Formula & Symmetry & Case & expt. & Functional & Remark & Bulk modulus [GPa] \\
\hline
trigonal tantalum niobium nitride TaNbN2 & No. 156 & - & - & MACE-MPA-0 (machine-learned potential) & - & 227 \\
cubic LiAg2In intermetallic & No. 225 & fixed LiAg2Ge cell & - & PET-OMat-S (machine-learned potential) & - & 95 \\
tetragonal RuNiAl2 intermetallic & No. 123 & - & - & PET-OMat-S (machine-learned potential) & - & 170 \\
hexagonal indium gallium aluminum oxide In2GaAlO6 & No. 187 & - & - & GGA-PBEsol & - & 192 \\
hexagonal C2SiW & No. 186 & - & - & MACE-MPA-0 (machine-learned potential) & - & 191 \\
titanium mononitride & - & - & bulk modulus 318 GPa (rock-salt) & GFN1-xTB (tight binding) & - & 235 \\
elemental silver & - & - & bulk modulus 100 GPa (approximate value) & PET-OMat-S (machine-learned potential) & - & 87 \\
tetragonal Fe7Co3Pd3Ni intermetallic & No. 99 & - & - & MACE-MPA-0 (machine-learned potential) & - & 171 \\
Ti3Ta3Al2C4 & P3m1 & - & - & MACE-MPA-0 (machine-learned potential) & - & 208 \\
trigonal C2GePb & No. 156 & fixed PbSiC2 cell & - & GGA-PBEsol & - & 174 \\
Cs2PdI6 & Fm-3m & - & - & WC & - & 16 \\
monoclinic yttrium aluminum nitride YAlN2 & No. 12 & - & - & PET-MAD-S 1.6 (machine-learned potential) & - & 134 \\
In3P2As & P3m1 & - & - & GGA-PBE & - & 54 \\
In4Al2As5Sb & Cm & - & - & PET-OMAD-S (machine-learned potential) & - & 55 \\
trigonal CoAg intermetallic & No. 164 & - & - & MACE-MPA-0 (machine-learned potential) & - & 123 \\
tungsten & - & - & bulk modulus 308 GPa (bcc) & MACE-MPA-0 (machine-learned potential) & - & 368 \\
rock-salt hafnium mononitride & No. 225 & - & bulk modulus 260 GPa & GGA-PBEsol & - & 294 \\
WC-type VN & P-6m2 & - & VN (B1, Fm-3m): bulk modulus 268 GPa (film on MgO substrate) & GGA-PBE & - & 332 \\
tetragonal AgLi5O2S & No. 123 & - & - & optB88-vdW & - & 51 \\
tetragonal indium titanium molybdenum oxide In2TiMoO6 & No. 123 & - & - & GGA-PBE & - & 164 \\
ScInYN3 & C2/m & - & - & PET-OMat-S (machine-learned potential) & - & 159 \\
InTaCl8 & P2 & - & - & PET-OMat-S+D3(BJ) (machine-learned potential) & - & 9 \\
orthorhombic cadmium mercury sulfide CdHg2S3 & No. 21 & - & - & MACE-MPA-0 (machine-learned potential) & - & 49 \\
tetragonal iridium nickel silicide IrNi3Si8 & No. 123 & - & - & SevenNet-l3i5 (machine-learned potential) & doubtful: it relaxed to a cell whose proportions differ from the given one's by over 8% & 165 \\
In4AlAs3Sb2 & Cm & - & - & PET-OMat-S (machine-learned potential) & - & 45 \\
Mg3GeO4 & Cmmm & - & - & PBE+D3(BJ) & - & 140 \\
orthorhombic TaCoAl2 intermetallic & No. 69 & - & - & PET-OMat-S (machine-learned potential) & - & 139 \\
gallium(III) arsenide & - & - & bulk modulus 74.8 GPa (single crystal, 300 K, from single-crystal elastic constants) & GGA-PBEsol & - & 67 \\
hexagonal As4Ge3 & No. 176 & - & - & PET-OMAD-S (machine-learned potential) & - & 37 \\
rhombohedral Ga2In2PSb3 & No. 160 & - & - & PET-OMAD-S (machine-learned potential) & - & 47 \\
face-centered cubic cobalt & - & - & bulk modulus 182 GPa (300 K) & GGA-PBE & - & 210 \\
rutile germania & No. 136 & - & bulk modulus 265 GPa (rutile type, K' fixed at 4, high-pressure X-ray diffraction) & rigid-ion Morse (force field) & - & 281 \\